DFT results

compound & symmetry & case & functional & remark & result & observed \\
\hline
Zn3CdO4 & Pm-3m & - & MACE-MPA-0 (machine-learned potential) & doubtful: the cell and its end members may not have kept one structure & energy of mixing from CdO and ZnO in the Fm-3m structure 86.42 meV/atom & - \\
Sb$_{2}$Te$_{3}$ & #62 & neutral $\mathrm{V_{Te}}$ (site 2 of 3), supercell size: 40 atoms & PBE+D3(BJ) & - & mean outward shift of the defect site's first shell of neighbours -0.051 Å; largest shift of a host atom 0.188 Å & - \\
cubic double perovskite Cs$_{2}$AgInBr$_{6}$ & - & - & MACE-MPA-0 (machine-learned potential) & doubtful: the cell is unstable against strain in DFT & shear modulus (Hill average) 8.99 GPa; Young's modulus (Hill average) 23.63 GPa; elastic constant C11 33.41 GPa; elastic constant C12 15.09 GPa; elastic constant C44 8.88 GPa; Poisson's ratio (Hill average) 0.314 & - \\
MoSTe & - & 2D sheet & DFT-LDA & - & theoretical band gap 1.14 eV & - \\
chalcopyrite MgSiN2 & I-42d & - & HSE06@PBE & - & theoretical smallest direct gap 4.975 eV & MgSiN2 (Pna21): smallest direct gap = 6.35 eV (film, optical transmittance) \\
hexagonal GeSb$_{4}$Te$_{7}$ & #164 & neutral $\mathrm{Ge_{Sb}}$ (site 1 of 2), 36-site supercell, all Δμ = 0 relative to the elemental phases & SevenNet-0 (machine-learned potential) & doubtful: it includes the strain energy of another functional's geometry & formation energy 0.03 eV & - \\
InGaS$_{2}$ & #164 & 2D sheet, 1L & PBE+D3(BJ) & - & hole mass (harmonic mean over directions) 3.483 m_e & - \\
vacancy-ordered double perovskite Rb$_{2}$TeCl$_{6}$ & - & - & HSE06@PBE & - & theoretical band gap 3.33 eV & optical gap = 2.38 eV (300 K, diffuse reflectance) \\